We ran BEEF-vdW on orthorhombic ordered Ba0.5Sr0.5Ir (space group No. 26) and found that its volume is 30.2 Å³ per atom.

When monoclinic PtSn2S6 (space group No. 12) is calculated with r2SCAN+D3(BJ), the volume is 21.6 Å³ per atom.

When tetragonal Pt4NiPd4 (space group No. 139) is calculated with EAM (force field), the volume is 14.3 Å³ per atom.

We ran r2SCAN meta-GGA on Sr12SiGe3O4 (space group Pm) and found that its volume is 25.9 Å³ per atom.

We ran DFT (PBEsol) on Zr2NiS4 (space group Cm) and found that its volume is 18.6 Å³ per atom.

We ran HSE06 hybrid DFT on rhombohedral AgLaSeTe (space group No. 166) and found that its volume is 29.7 Å³ per atom.

When tetragonal Pd3Mo2 (space group No. 139) is calculated with MACE-MPA-0 (machine-learned potential), the volume is 15.3 Å³ per atom.

When monoclinic ordered InSe0.75S0.25 (space group No. 10) is calculated with HSE06+D3, the volume is 29.5 Å³ per atom.

When hexagonal Ni3Co (space group No. 187) is calculated with SevenNet-0 (machine-learned potential), the volume is 10.9 Å³ per atom.

When hexagonal Co3Mn (space group No. 187) is calculated with r2SCAN meta-GGA (remark: doubtful), the volume is 11.5 Å³ per atom.

When monoclinic ordered Zn0.625Cd0.375S0.25Se0.5Te0.25 (space group No. 8) is calculated with HSE06 hybrid DFT, the volume is 25.8 Å³ per atom.

We ran r2SCAN meta-GGA on RuSeTe (space group P21/c) and found that its volume is 20.7 Å³ per atom.

When In2MnTeO8 (space group Cmmm) is calculated with DFT (PBEsol), the volume is 11.7 Å³ per atom.

We ran MACE-MPA-0+D3(BJ) (machine-learned potential) on trigonal SnLiCsCl6 (space group No. 149) and found that its volume is 31.9 Å³ per atom.

When C (Fd-3m) is measured, the volume is 5.67 Å³/atom (diffraction). When cubic diamond (C) is calculated with SCAN, the volume is 5.6 Å³ per atom.

We ran r2SCAN meta-GGA on Sb2Te2O7 (space group C2/m) and found that its volume is 16.5 Å³ per atom.